DFT results

tetragonal Se1 Te1 Zn2 (space group I4̄2d)
functional: SG4
formation enthalpy: -0.48 eV/atom

cubic Ca₂Sn (space group Fm3̄m)
functional: PET-OMAD-S (machine-learned potential)
formation enthalpy: -0.64 eV/atom

hexagonal B1 Mg3 N3 (space group P6₃/m)
functional: PET-OMat-S (machine-learned potential)
formation enthalpy: -0.89 eV/atom

tetragonal Cu1 Fe1 O1 (space group P4/nmm)
functional: HSE06
remark: not the ground state; doubtful: it includes the strain energy of another functional's geometry
formation enthalpy: -0.68 eV/atom

alpha-Na₂UO₄
functional: MS0
remark: doubtful: it includes the strain energy of another functional's geometry
formation enthalpy: -2.73 eV/atom
observed: formation enthalpy = -452.5 kcal/mol (α, 298 K)

orthorhombic Co1 La3 (space group Pnma)
functional: AM05
remark: doubtful: it includes the strain energy of another functional's geometry
formation enthalpy: -0.01 eV/atom

monoclinic C3 Co6 In2 Mg1 Ru3 (space group C2/m)
functional: HSE06
remark: doubtful: it includes the strain energy of another functional's geometry
formation enthalpy: 0.01 eV/atom

V5CrC4 (space group Cm)
functional: PBEsol
formation enthalpy: -0.49 eV/atom

monoclinic Hf2 Pt2 S3 Se5 (space group Cm)
functional: PET-OMat-S+D3(BJ) (machine-learned potential)
formation enthalpy: -0.86 eV/atom

monoclinic Au3 Ni1 Pd2 Sn6 (space group C2/m)
functional: SOGGA
remark: doubtful: it includes the strain energy of another functional's geometry
formation enthalpy: -0.37 eV/atom

Zr6ZnSb2 (space group P-62m)
functional: r²SCAN+SOC
remark: doubtful: it includes the strain energy of another functional's geometry
formation enthalpy: -0.63 eV/atom

orthorhombic Cu2 S4 Sn1 Zn1 (space group Pmc2₁)
functional: PBEsol+D3
remark: doubtful: it includes the strain energy of another functional's geometry
formation enthalpy: -0.46 eV/atom
observed: Cu2 S4 Sn1 Zn1 (I-4): formation enthalpy = -468 kJ/mol (at 298 K, by reaction calorimetry from simple sulphides)